W10O29 in P2/m | LDA | μ_spin(W) 0.00 μB
Cs4Ge(P2Se6)2 in Pca21 | LDA | E_f -0.56 eV atom⁻¹
niobium pentabromide in P-1 | MS2 | volume per atom 34.8 Å^3/atom [expt.: volume = 30.28 Å³/atom (215 K, diffraction)]
cubic aluminum nitride in F-43m | AM05 | volume per atom 10.5 Å^3/atom [expt.: AlN (P63mc): volume = 10.43 Å³/atom (diffraction)]
Zn2MoO4(SeO3) in P21 | r2SCAN+D3 (remark: D3 may have made this false) | lattice constant a 5.141 Å | unit cell dimension b 8.206 Å | c-axis lattice parameter 7.166 Å | crystallographic angle β 98.38 degrees
cubic potassium cobalt fluoride | BLYP | high-frequency relative permittivity 2.97 [expt.: electronic permittivity = 2.25 (cubic perovskite)]
B1 ytterbium telluride | MS2 | E_f -1.59 eV atom⁻¹
K2CuIn3Se6 in C2/c | GGA-PBE | volume per atom 31.0 Å^3/atom [expt.: volume = 28.88 Å³/atom (293 K, diffraction)]